Simulation summary

Q: What does hybrid DFT (HSE06) give for ZnBa2SO6 [R-3m, no. 166]?
A: The density ρ is 6.286 g/cc, the mean NN distance is 1.949 Å, the unit cell dimension a is 5.596 Å, the length of lattice vector c is 27.36 Å and the mean bond length between the S site and its 6 nearest neighbours is 1.684 Å.

Q: What does DFT-PBEsol give for V2ZrTe4 [C2/m, no. 12] (remark: not the ground state)?
A: The density ρ is 6.853 g/cc, the mean NN distance is 2.748 Å, the unit cell dimension a is 14.10 Å, the b lattice parameter is 3.968 Å, the length of lattice vector c is 7.013 Å and the interaxial angle β in the conventional cell is 119.7 °.

Task: estimate the DFT-PBEsol result for AgSeO3 [P21/m, no. 11].
Answer: density ρ 6.430 g/cc, mean NN distance 1.891 Å, unit cell dimension a 5.199 Å, b lattice parameter 7.061 Å, length of lattice vector c 6.746 Å and interaxial angle β in the conventional cell 101.6 °

Task: estimate the DFT (r2SCAN) result for Ni2LaC4 [I41/amd, no. 141].
Answer: density ρ 6.411 g/cc, mean NN distance 1.916 Å, unit cell dimension a 5.031 Å, length of lattice vector c 12.46 Å and mean bond length between the C site and its 2 nearest neighbours 1.651 Å

Measurements on MnRbP (P4/nmm) find a = 4.266 Å (powder, 12.5 K, neutron diffraction).
Task: estimate the DFT-PBEsol result for MnRbP [P4/nmm, no. 129].
Answer: density ρ 3.572 g/cc, mean NN distance 2.617 Å, unit cell dimension a 3.773 Å, length of lattice vector c 11.19 Å and mean bond length between the P site and its 4 nearest neighbours 2.255 Å

Task: estimate the DFT-PBEsol result for NiSmO3 [Pm-3m, no. 221].
Answer: density ρ 8.231 g/cc, mean NN distance 2.019 Å, unit cell dimension a 3.729 Å and mean bond length between the Ni site and its 6 nearest neighbours 1.865 Å

Task: estimate the DFT (r2SCAN) result for Co6Mo7 [R-3m, no. 166].
Answer: density ρ 10.15 g/cc, mean NN distance 2.461 Å, unit cell dimension a 4.763 Å, length of lattice vector c 25.60 Å and mean distance between the Mo site and its first-shell neighbors 2.746 Å

Task: estimate the hybrid DFT (HSE06) result for Ga3In3Sb5As [Pm, no. 6].
Answer: density ρ 5.275 g/cc, mean NN distance 2.644 Å, unit cell dimension a 7.634 Å, b lattice parameter 13.36 Å, length of lattice vector c 7.637 Å and interaxial angle β in the conventional cell 90.83 °

Task: estimate the rVV10 result for HfNbSe3Te [P3m1].
Answer: density ρ 6.895 g/cc, mean NN distance 2.706 Å, unit cell dimension a 3.716 Å, length of lattice vector c 12.80 Å and mean bond length between the Nb site and its 6 nearest neighbours 2.755 Å

Q: What does r²SCAN+rVV10 give for InB4N2P3 [R3m, no. 160]?
A: The density ρ is 4.144 g/cc, the mean NN distance is 1.814 Å, the unit cell dimension a is 2.899 Å, the length of lattice vector c is 46.08 Å and the mean distance between the In site and its first-shell neighbors is 2.250 Å.

Q: What does DFT (r2SCAN) give for Cd4Se2STe [P1, no. 1] (80% unlike-species pairs, P1 ordering)?
A: The density ρ is 5.400 g/cc, the mean NN distance is 2.624 Å, the unit cell dimension a is 8.366 Å, the b lattice parameter is 8.368 Å and the length of lattice vector c is 8.734 Å.

Q: What does DFT (r2SCAN) give for TiZrSr2O6 [P21/c, no. 14]?
A: The density ρ is 5.259 g/cc, the mean NN distance is 2.100 Å, the unit cell dimension a is 5.692 Å, the b lattice parameter is 5.679 Å, the length of lattice vector c is 9.824 Å and the interaxial angle β in the conventional cell is 125.3 °.